DFT results

compound & symmetry & case & theory & remark & result & lab value \\
\hline
ordered Cd0.25Zn0.75 & Pmm2, orthorhombic & +1.6% axial strain in the [010] direction & GGA-PBE & - & V/N 17.3 Å³ per atom & - \\
InTaSe4 & P-6m2 & - & PBE+D3(BJ) & - & V/N 22.7 Å³ per atom & - \\
ZrPN3 & Amm2, orthorhombic & - & r²SCAN & - & K_0 174 GPa & - \\
ordered Sn0.5Ge0.5O2 & Cmmm, orthorhombic & +0.5% biaxial strain parallel to (001) & rigid-ion Morse (force field) & - & V/N 10.7 Å³ per atom & - \\
CoPtAgAl & F-43m & - & r²SCAN & doubtful & magnetization M 0.42 Bohr magnetons per atom & - \\
Mn3Ga & P21/m & +0.5% biaxial strain in the (010) plane & GGA-PBE & - & V/N 12.5 Å³ per atom & - \\
LaYRh6Ga4 & P6/mmm, hexagonal & - & GGA-PBE & - & density ρ 8.842 g/cm³; mean distance to the closest neighbouring atom 2.632 Å; a-axis lattice constant 5.648 Å; unit cell dimension c 7.642 Å; mean distance d_avg of the 6 nearest atoms from the Ga site 2.512 Å & - \\
CoNiCuAl3 & Amm2 & +4.5% shear strain between [100] and [001] & LAK & - & DOS near E_F (about ±0.2 eV) 0.383 states/eV per atom & - \\
TiO2 & P4_2/nmc, tetragonal & under 2 GPa pressure & rigid-ion Morse (force field) & doubtful: it relaxed to a cell whose proportions differ from the given one's by over 8% & V/N 11.3 Å³ per atom & TiO2 (P42/mnm) at ambient pressure: volume 10.41 Å³/atom (diffraction) \\
ordered Ga0.5Al0.5As & P3m1, trigonal & +3% biaxial strain parallel to (0001) & GGA-PBEsol & - & electron band mass 0.08 m₀ & - \\
Si4CGe3 & Amm2 & +3% uniaxial strain along [100], other dimensions held & GGA-PBEsol & - & mean distance to the closest neighbouring atom 2.179 Å; shortest Ge–neighbor distance in the first coordination shell 2.315 Å; maximum first-shell bond length around germanium 2.459 Å & - \\
ilmenite-type LiNbO3 & R-3 & -2.4% biaxial strain in the (0001) plane & GGA-PBEsol & - & ε_zz (z normal to the (0001) plane) 0.914 % & - \\
Li3V6O13 & C2/m, monoclinic & - & PBE+U & - & maximum site-projected spin moment 1.460 μ_B & - \\
Ti3Ta3Al2C4 & P3m1, trigonal & - & LDA & doubtful: it includes the strain energy of another functional's geometry & enthalpy of formation -0.75 eV/atom & - \\
Sc4AlGaN6 & P4/nmm, tetragonal & -0.75% biaxial strain parallel to (100) & PET-OMAD-S (machine-learned potential) & - & strain energy per atom 1.895 meV/atom; average in-plane stress (tensile positive) -3.828 GPa & - \\
Mg3SeTe2 & P-6m2, hexagonal & - & GGA-PBEsol & - & V/N 24.3 Å³ per atom & - \\